First-principles data

formula  symmetry  case  functional  volume [Å³/atom]  experiment
Pt2CuAl  P4/mmm, no. 123  -  HISS  13.7  -
BeSiP2  I-42d, no. 122  -  LDA  16.2  -
BaSr2Mg  P4mm, no. 99  -  r2SCAN  49.4  -
RuAu  P4/nmm, no. 129  -  PET-OMat-S (machine-learned potential)  15.9  -
In3B2As5  Imm2, no. 44  -  LDA  21.1  -
In2AgSn2  P-3m1, no. 164  -  PET-OMAD-S (machine-learned potential)  25.9  -
Ti3NbN4  Pm-3m, no. 221  -  PET-OMAD-S (machine-learned potential)  9.6  -
BaRu2Sn2  I4/mmm  -  SevenNet-l3i5 (machine-learned potential)  24.2  -
Cd3S2Se  Immm  -  LDA  20.1  -
CsLi2SeCl  I4mm, no. 107  -  PET-OMAD-S (machine-learned potential)  24.9  -
GaIBr  C2/m, no. 12  -  r²SCAN+D3(BJ)  37.6  -
Mg3SnS4  P4/mmm, no. 123  -  HSE06  19.6  -
K4H2ClBr  P2/m, no. 10  -  PBEsol  27.7  -
α-calcium  -  +3% uniaxial strain parallel to [111]  MEAM (force field)  44.1  unstrained Ca (Fm-3m): volume = 43.34 Å³/atom (diffraction)
Co4HfNbSi4  Cmmm, no. 65  +0.8% uniaxial strain parallel to [100]  PBEsol  12.8  -
NiSnF6  R-3, no. 148  -  HSE06  14.0  volume = 13.18 Å³/atom (diffraction)